DFT (PBEsol) run on Pd2Au2Al in #139, Zn at the Al position (ZnAl), site fraction 1/5 finished: near-Fermi-level density of states (DOS, window half-width ≈ 0.4 eV) = 0.291 states/eV per atom
HSE06 hybrid DFT run on Hf2TiRh2NiAl3 in #38 finished: near-Fermi-level density of states (DOS, window half-width ≈ 0.4 eV) = 0.285 states/eV per atom
DFT (PBEsol) run on Ti2Pd3Ag in #123, neutral Pd-site vacancy (VPd) (next to 4 Ag, 4 Pd and 4 Ti), 24 atoms/cell finished: near-Fermi-level density of states (DOS, window half-width ≈ 0.4 eV) = 0.987 states/eV per atom
DFT (PBEsol) run on Ti5In2N3 in #166 finished: near-Fermi-level density of states (DOS, window half-width ≈ 0.4 eV) = 0.516 states/eV per atom
r2SCAN+D3(BJ)+SOC run on WMo4Rh5 in P4/mmm, Pd substituting for Rh (site 3 of 3), 20% Pd finished: near-Fermi-level density of states (DOS, window half-width ≈ 0.4 eV) = 0.641 states/eV per atom
r2SCAN+SOC run on V14MoIr in #123, neutral antisite Ir on the vanadium sublattice (Ir_V) (site 2 of 5), 32 atoms/cell finished: near-Fermi-level density of states (DOS, window half-width ≈ 0.4 eV) = 1.133 states/eV per atom
HSE06 hybrid DFT run on Fe2Co2Al7 in #12, Ni at the Fe position (NiFe), site fraction 1/6 (remark: doubtful: the run may have ended in a false, metastable or unconverged electronic or spin state) finished: near-Fermi-level density of states (DOS, window half-width ≈ 0.4 eV) = 0.164 states/eV per atom, near-EF spin polarization = 11.65 %, cell spin magnetic moment = 14.93 Bohr magnetons, highest spin moment of any atom = 2.433 Bohr magnetons
MS0 run on Ti8GaC4 in #87, Zr at the Ti position (ZrTi) (site 2 of 2), x_Zr = 4.17% finished: near-Fermi-level density of states (DOS, window half-width ≈ 0.4 eV) = 0.554 states/eV per atom
DFT (PBEsol) run on Ga5AlN3P3 in Cm, neutral Ga vacancy (next to 4 P), 36-atom cell finished: near-Fermi-level density of states (DOS, window half-width ≈ 0.4 eV) = 0.083 states/eV per atom
MS2 run on SrMgZnGa2 in #119 finished: near-Fermi-level density of states (DOS, window half-width ≈ 0.4 eV) = 0.407 states/eV per atom
HSE06 hybrid DFT run on LaAl in Cmcm, Cd substituting for Al (4-fold site), 25% Cd finished: near-Fermi-level density of states (DOS, window half-width ≈ 0.4 eV) = 0.507 states/eV per atom
DFT (PBEsol) run on Cr3Si-type Mo3Sn, Mn at the Sn position (MnSn), site fraction 1/8 finished: near-Fermi-level density of states (DOS, window half-width ≈ 0.4 eV) = 0.604 states/eV per atom, near-EF spin polarization = -2.04 %, cell spin magnetic moment = 2.966 Bohr magnetons, highest spin moment of any atom = 2.709 Bohr magnetons
DFT (PBEsol) run on Zr6AuSn2 in #157, neutral antisite Au on the Sn sublattice (AuSn), 27 atoms/cell finished: near-Fermi-level density of states (DOS, window half-width ≈ 0.4 eV) = 1.090 states/eV per atom
r2SCAN+D3(BJ)+SOC run on HfZrNb2N4 in #12, F at the N position (FN) (next to 2 Hf, 3 Nb and 1 Zr), x_F = 6.25% finished: near-Fermi-level density of states (DOS, window half-width ≈ 0.4 eV) = 0.268 states/eV per atom
r2SCAN meta-GGA run on MAX-phase Ti2GaC, Mn at the Ga position (MnGa), site fraction 1/8 finished: near-Fermi-level density of states (DOS, window half-width ≈ 0.4 eV) = 0.427 states/eV per atom, near-EF spin polarization = 4.43 %, cell spin magnetic moment = 3.775 Bohr magnetons, highest spin moment of any atom = 4.169 Bohr magnetons
DFT (PBEsol) run on LaCoAs2 in #12 finished: near-Fermi-level density of states (DOS, window half-width ≈ 0.4 eV) = 0.689 states/eV per atom, near-EF spin polarization = 12.18 %, highest spin moment of any atom = 0.556 Bohr magnetons
optB86b-vdW run on Hf4InTe8 in R-3m, neutral Hf vacancy (site 1 of 2), 26-atom cell finished: near-Fermi-level density of states (DOS, window half-width ≈ 0.4 eV) = 0.320 states/eV per atom
DFT (PBEsol) run on TiCuAl6 in #123, Mg at the Ti position (MgTi), site fraction 1/4 finished: near-Fermi-level density of states (DOS, window half-width ≈ 0.4 eV) = 0.454 states/eV per atom
optPBE-vdW run on CaCo2BP in #107, Mn at the Co position (MnCo), site fraction 1/10 finished: near-Fermi-level density of states (DOS, window half-width ≈ 0.4 eV) = 0.483 states/eV per atom
HSE06 hybrid DFT run on VMo2NbSe8 in P-6m2, neutral H interstitial, 36-atom cell finished: near-Fermi-level density of states (DOS, window half-width ≈ 0.4 eV) = 0.201 states/eV per atom, near-EF spin polarization = 9.38 %, cell spin magnetic moment = 1.998 Bohr magnetons, highest spin moment of any atom = 0.854 Bohr magnetons
r2SCAN meta-GGA run on VMoO5 in #85 finished: near-Fermi-level density of states (DOS, window half-width ≈ 0.4 eV) = 0.032 states/eV per atom, near-EF spin polarization = 55.42 %, highest spin moment of any atom = 0.720 Bohr magnetons; vs measured: ordered moment = 0.41 μB (for V, 2 K, neutron powder diffraction)
OFR2 run on IrPdCuGa in #216, Sn at the Ga position (SnGa), site fraction 1/8 finished: near-Fermi-level density of states (DOS, window half-width ≈ 0.4 eV) = 0.384 states/eV per atom
HSE06 hybrid DFT run on Cr3Pd in #223 finished: near-Fermi-level density of states (DOS, window half-width ≈ 0.4 eV) = 0.982 states/eV per atom
OFR2 run on TaWMo3N5 in #156, neutral Ta-site vacancy (VTa), 40 atoms/cell finished: near-Fermi-level density of states (DOS, window half-width ≈ 0.4 eV) = 0.473 states/eV per atom